First-principles data

According to rSCAN, Ba3Zn2 (No. 164) has a density of states within about 0.2 eV of the Fermi energy of 1.134 states/eV per atom. At the WC level, Cu (Fm-3m) (-1% uniaxial strain along [110]) shows a density of states within about 0.2 eV of the Fermi energy of 0.300 states/eV per atom, a ⟨vF⟩ of 10.86 10⁵ m/s, a Drude plasma energy ħω_p averaged over directions of 9.066 eV and a ρ0λ averaged over transport directions of 6.552 10⁻¹⁶ Ω m². Measurements on unstrained Cu (Fm-3m) find a plasma energy of 8.8 eV (Drude fit to optical data). According to SG4, BaGaSi (No. 187) has a density of states within about 0.2 eV of the Fermi energy of 0.497 states/eV per atom, a ⟨vF⟩ of 4.673 10⁵ m/s, a Drude plasma energy ħω_p averaged over directions of 3.593 eV, an in-plane Drude plasma frequency of 4.076 eV, an intraband plasma energy for polarisation parallel to the c axis of 2.344 eV and a ρ0λ averaged over transport directions of 20.48 10⁻¹⁶ Ω m². At the hybrid DFT (HSE06) level, NiAs-type niobium monosulfide (uniaxial strain ∥ [1-100]: +1%) shows a density of states within about 0.2 eV of the Fermi energy of 0.546 states/eV per atom, a ⟨vF⟩ of 6.588 10⁵ m/s, an energy relative to the unstrained structure of 0.977 meV/atom and an applied uniaxial stress (σ > 0 for tension) of 2.056 GPa. At the DFT (LDA) level, Ca2Mg3Al (No. 166) shows a density of states within about 0.2 eV of the Fermi energy of 0.662 states/eV per atom. According to r2SCAN+rVV10, Sn2ZrS3Te3 (No. 156) has a density of states within about 0.2 eV of the Fermi energy of 0.206 states/eV per atom, a shear modulus (VRH average) of 16.13 GPa, a Hill-averaged Young's modulus of 41.22 GPa, an elastic modulus C11 of 91.49 GPa, an elastic modulus C12 of 33.49 GPa and an elastic modulus C13 of 11.99 GPa. At the DFT (r2SCAN) level, Ti4PtLi (No. 123) shows a density of states within about 0.2 eV of the Fermi energy of 0.542 states/eV per atom. At the hybrid DFT (HSE06) level, CaPtSiGe2 (No. 107) shows a density of states within about 0.2 eV of the Fermi energy of 0.265 states/eV per atom.